DFT results

HSE06@PBE gives Pb3SeO6 (Cmcm) (at 1.5 GPa) a calculated Eg^dir of 3.088 eV. WC predicts that PdNbGe (P4/nmm) has a D(E) averaged from about 0.2 eV below to about 0.2 eV above EF of 0.670 states/eV per atom. RPBE gives Ta2O5 (ditantalum pentoxide) (Cmmm) (+3% uniaxial strain along [100]) a harmonic mean of the directional hole effective masses of 2.327 m0, an E(ε) − E(0) of 9.122 meV atom⁻¹ and a uniaxial stress (tension positive) of 6.819 GPa. DFT-PBE gives a freestanding sheet of InBi2SbTe6 (+1.5% biaxial strain in its plane) (remark: doubtful) a CBM depth below vacuum of 4.90 eV. DFT-PBEsol gives TiCuPt (F-43m) a heat of formation of -0.10 eV/atom. SevenNet-l3i5 (machine-learned potential) gives Pb2SnNbO6 (P4/mmm) a heat of formation of -1.63 eV/atom. rSCAN gives LaCoO3 (lanthanum cobaltate) (Imma) (no spin) (remark: doubtful: it includes the strain energy of another functional's geometry) an energy difference ΔE relative to the calculation started from ferromagnetic (FM) order of -139.8 meV per Co atom. DFT-PBEsol gives Ti2NbN3 (Immm) (+2% biaxial strain in the (100) plane) a D(E) averaged from about 0.2 eV below to about 0.2 eV above EF of 0.447 states/eV per atom. DFT-PBE gives Sn7Mn2Sc3 (Cmmm) a calculated k-mesh bandgap (can be wider than the actual bandgap, values under 0.1 eV given as 0) of 0.00 eV. Measurements on Ni (fcc, Fm-3m) find an ordered moment of 0.6 μB (for Ni, 0 K, neutron diffraction). WC gives hexagonal close-packed nickel a D(E) averaged from about 0.2 eV below to about 0.2 eV above EF of 1.991 states/eV per atom, a spin polarisation of the electronic states near the Fermi level of -82.50 % and a largest on-site spin moment of 0.632 μB. DFT-PBEsol predicts that GaB3P4 (Amm2) (Imm2 order) has a heat of formation of -0.21 eV/atom. Measurements on SrFeO2 (P4/mmm) find a volume of 13.84 Å³/atom (diffraction). WC gives SrFeO2 (P4/mmm) a mean atomic volume of 13.0 A^3/atom.